DFT results

When RuCoNiSi6 (space group Imm2) is calculated with PET-OMat-S (machine-learned potential), the Hill-averaged shear modulus GH is 43.43 GPa, the E_Hill is 119.7 GPa, the ν_VRH is 0.378, the aggregate compressional wave velocity VP is 6.545 km s⁻¹, the isotropic aggregate VS is 2.899 km s⁻¹ and the Debye temperature (elastic) is 405.9 K.
When GeO6SiSn (space group P1, No. 1) is calculated with MACE-MPA-0 (machine-learned potential), the Hill-averaged shear modulus GH is 21.52 GPa, the E_Hill is 52.04 GPa, the Γ-point frequency of the computational cell's topmost phonon branch is 939.1 cm-1, the mixing energy relative to SnSi2O6 and SnGe2O6 in the C2 structure is 3.150 meV atom⁻¹, the ν_VRH is 0.209 and the aggregate compressional wave velocity VP is 3.918 km s⁻¹.
When the (111) surface of bcc Fe (space group Im-3m) (10.6 Å film) is calculated with GGA-PBEsol, the net magnetic moment μ is 2.34 μ_B/atom.
When a β-tin(110) slab (10.3 Å thin film) is calculated with RPBE, the mean density of states in a window of roughly ±0.2 eV centred on EF is 0.526 states/eV per atom.
We ran GGA-PBE on AlAs3GaIn (space group Cc, No. 9) and found that its calculated bandgap is 0.33 eV.
We ran GGA-PBE on a MnP-type nickel monosilicide(100) slab (10.2 Å thin film) (remark: doubtful: it includes the strain energy of another functional's geometry) and found that its surface formation energy is 2.22 J m⁻².
When a phosphorus atom occupying an oxygen lattice site (2-fold site) in sanmartinite (zinc tungstate) (1-in-16 replacement) is calculated with r²SCAN+rVV10, the total spin magnetic moment of the cell is 1 μB and the largest atomic spin magnetic moment is 0.316 μB.
When Rb2PtCl3Br3 (space group R3m) is calculated with r²SCAN+D3(BJ), the ε∞ (isotropic average) is 3.184.
We ran DFT-LDA on a neutral Si vacancy (next to 1 Ge, 1 Si and 2 Sn) in Sn2GeSi5 (space group P-42m) (32-atom cell) and found that its calculated electronic gap between occupied and empty levels is 0.000 eV.
We ran GGA-PBEsol on ordered GaP0.75As0.25 (space group Amm2, No. 38) and found that its cell length a is 3.883 angstrom, its lattice parameter b is 7.768 angstrom, its cell length c is 10.99 angstrom, its ρ is 4.476 g/cm³, its mean NN distance is 2.365 angstrom and its average nearest-neighbor distance around P (CN = 4) is 2.366 angstrom.
We ran GGA-PBEsol on a nanosheet of HSn3 (fluorine replacing the outermost hydrogen) and found that its workfunction is 6.84 eV.
When a nanosheet of BiSb5Se3Te6 (space group Cm, No. 8) (1 monolayer) is calculated with GGA-PBE, the electron affinity is 4.38 eV.
When a neutral vacant molybdenum site (8-fold site) in Mo2NbW (space group Cmm2, No. 35) (supercell of 36 atoms) is calculated with r²SCAN, the mean density of states in a window of roughly ±0.4 eV centred on EF is 0.596 states/eV per atom.
When a neutral vacant bismuth site (4-fold site) in Bi2NiPdY2 (space group R3m, No. 160) (supercell size: 24 atoms, reference: pure elements) is calculated with LAK (remark: doubtful: it includes the strain energy of another functional's geometry), the defect formation energy is 2.97 eV.
When a N3NbTi2(001) slab (space group I4/mmm, No. 139) (12.8 Å thin film) is calculated with GGA-PBE (remark: doubtful: it includes the strain energy of another functional's geometry), the surface formation energy is 1.34 J m⁻².
We ran GGA-PBEsol on a nanosheet of Al2BN3 and found that its Γ-point frequency of the computational cell's topmost phonon branch is 1152 cm-1.
When a nanosheet of SbScSeTe2 (space group R3m, No. 160) (thickness of 3 layers) is calculated with rev-vdW-DF2 (remark: doubtful), the workfunction is 5.79 eV.
We ran GGA-PBEsol on a neutral Se-on-S antisite (next to 3 Zn) in Pb6Zn2S3Se5 (space group Pm) (32-atom cell) and found that its calculated max. energy gap near EF is 0.517 eV and its calculated electronic gap between occupied and empty levels is 0.517 eV.
Experiment gives bulk As2Cu2Sr (I4/mmm) a band gap of 0 eV (a metal, no gap). When an As2Cu2Sr(100) slab (space group I4/mmm, No. 139) (6.2 Å thin film) is calculated with r²SCAN, the calculated bandgap is 0.00 eV.
We ran PBE+D3(BJ) on O4Sn3Zn (space group Amm2, No. 38) and found that its compression modulus is 35 GPa.
When a neutral vacant yttrium site in F5SiY3 (space group P-62m, No. 189) (supercell of 27 atoms) is calculated with GGA-PBE, the largest atomic spin magnetic moment is 0.085 μB.
We ran GGA-PBE on a neutral vacant silicon site (next to 9 Si, 3 Ti and 2 Zr) in ordered Zr0.5Ti0.5Si2 (space group F222, No. 22) (supercell of 36 atoms) and found that its mean density of states in a window of roughly ±0.4 eV centred on EF is 0.444 states/eV per atom.
We ran RPBE on a (110) film of ScAg (about 10 Å thick) and found that its workfunction is 3.45 eV.
We ran PBE0 on Al3N8Nb3 (space group Pm, No. 6) and found that its calculated bandgap is 3.51 eV.